Simulation summary

tetragonal AgIn2Sn2 intermetallic (space group I4/mmm, No. 139) by optB88-vdW -> calculated band gap Eg 0.00 eV
Mn2STe (space group Pm), +1.5% uniaxial strain along [100], other dimensions held by HSE06 -> calculated band gap Eg 1.27 eV
rhombohedral beryllium zinc selenide BeZn3Se4 (space group R3m, No. 160) by PBEsol -> volume per atom 21.1 A^3/atom
tetragonal potassium scandium zirconium oxide KScZr2O6 (space group P4/mmm, No. 123) by optB88-vdW -> directionally averaged hole effective mass (harmonic mean) 1.281 m0
tetragonal ThSbTe (space group P4/nmm, No. 129), +1% biaxial strain in the (100) plane by SevenNet-0 (machine-learned potential) -> volume per atom 30.4 A^3/atom
trigonal cadmium zinc sulfide CdZnS2 (space group P3m1, No. 156), +1.2% biaxial strain in the (0001) plane by HSE06 -> calculated lowest direct band-gap energy E_dir 2.442 eV
TiO2 (space group P6222), -1% biaxial strain in the (10-10) plane by PBE (remark: without LO-TO splitting) -> top zone-centre optical mode 962 cm⁻¹; vs lab value: unstrained TiO2 (rutile, P42/mnm): highest zone-centre phonon = 826 cm⁻¹ (Raman-active B2g mode)
rhombohedral Ru4Ge3Si (space group R3, No. 146), +2% biaxial strain in the (11-20) plane by PET-MAD-S 1.6 (machine-learned potential) -> volume per atom 14.4 A^3/atom
tetragonal cerium(IV) oxide (CeO2) (space group P4_2/mnm, No. 136) by PBE+D3(BJ) -> volume per atom 15.9 A^3/atom; vs lab value: CeO2 (Fm-3m): volume = 13.20 Å³/atom (diffraction)
orthorhombic magnesium zinc oxide Mg2ZnO3 (space group Immm, No. 71) by GW (G0W0 from PBEsol) -> calculated lowest direct band-gap energy E_dir 5.173 eV
orthorhombic titanium monosilicide (TiSi) (space group Cmmm, No. 65), +1% uniaxial strain along [100] by PBE -> calculated band gap Eg 0.00 eV; vs lab value: unstrained TiSi (Pnma): band gap = 0 eV (metallic, no gap)
monoclinic W2Mo2S7Se (space group Pm, No. 6) by PET-OMAD-S+D3(BJ) (machine-learned potential) (remark: without LO-TO splitting) -> top zone-centre optical mode 453 cm⁻¹
Ba3GaPO7 (space group P63mc) by MACE-MPA-0 (machine-learned potential) -> ΔEf -2.71 eV per atom
cubic FeRu intermetallic (space group Pm-3m, No. 221), +2% biaxial strain in the (001) plane by CHGNet 0.3.0 (machine-learned potential) -> energy difference ΔE with respect to the unstrained lattice -1.491 meV atom⁻¹, average in-plane normal stress (+ tensile, − compressive) -0.735 GPa
rhombohedral cesium palladium oxide CsPd2O3 (space group R-3m, No. 166) by PBEsol -> volume per atom 18.4 A^3/atom
orthorhombic NbMo intermetallic (space group Cmmm, No. 65) by SCAN -> volume per atom 16.6 A^3/atom
rhombohedral IrNi3 intermetallic (space group R-3m, No. 166) by SevenNet-0 (machine-learned potential) -> elastic stiffness constant C44 59.13 GPa, ν_VRH 0.362, longitudinal wave velocity of the polycrystalline aggregate 5.251 km/s, vt (polycrystal) 2.443 km/s, Debye temperature from elastic constants 356.6 K
monoclinic Si4GeC2Sn (space group Pm, No. 6), Pm order with 71% unlike pairs by SevenNet-l3i5 (machine-learned potential) -> volume per atom 16.5 A^3/atom
trigonal cobalt nickel silicide Co2NiSi6 (space group P-3m1, No. 164) by PBE (remark: doubtful: it includes the strain energy of another functional's geometry) -> ΔEf -0.45 eV per atom
tetragonal copper tin zinc oxide CuSn2ZnO4 (space group P4/nmm, No. 129) by rVV10 -> density ρ 5.783 g/cm³, average nearest-neighbor distance 2.071 Å, lattice parameter a 3.888 Å, lattice parameter c 16.35 Å, average Cu-site bond length (4 nearest neighbors) 1.984 Å
zinc-blende cuprous chloride by HSE06 -> calculated band gap Eg 2.35 eV; vs lab value: band gap = 3.4 eV (direct)
hexagonal zirconium monocarbide (ZrC) (space group P6_3/mmc, No. 194), at 10 GPa by r2SCAN -> density of states at the Fermi energy 0.143 states/eV per atom
orthorhombic SnF2Br2 (space group Cmmm, No. 65), +2.4% biaxial strain in the (010) plane, other dimensions held by GLLB-SC (remark: doubtful) -> directionally averaged hole effective mass (harmonic mean) 4.189 m0
orthorhombic Ta3Al5 intermetallic (space group Pmmm, No. 47) by r2SCAN -> N(E) within ~0.2 eV of EF 0.446 states/eV per atom